First-principles data

crystal, space group, experimental value, theory, remark, result
Cu3 Mn4 O12 Sr1, "Im-3, no. 204", -, DFT (PBE), -, calculated band gap 0.00 eV
CaNi5GeSi2, Cmcm, -, DFT (r2SCAN), -, volume 13.9 Å³ per atom
Ce1 Cs2 F6 Na1, "Fm-3m, no. 225", -, PBE+U, without LO-TO splitting, highest zone-center phonon 434 cm⁻¹
ordered Hf1.5Ti0.5Ge, "P42/mmc, no. 131", -, DFT (r2SCAN), -, magnetic moment 0.00 μB per atom
Ba1 Ge2 S5, "C2, no. 5", Ba1 Ge2 S5 (Fd-3m): volume = 25.84 Å³/atom (diffraction), r²SCAN+rVV10, -, volume 24.8 Å³ per atom
Cr2 Ga1 O8 Tl1, "C2/m, no. 12", -, DFT (r2SCAN), -, volume 15.2 Å³ per atom
BaMgAg, Pnma, -, DFT (PBE), -, magnetic moment 0.00 μB per atom
AcNbO4, I41/a, -, DFT (r2SCAN), -, volume 15.3 Å³ per atom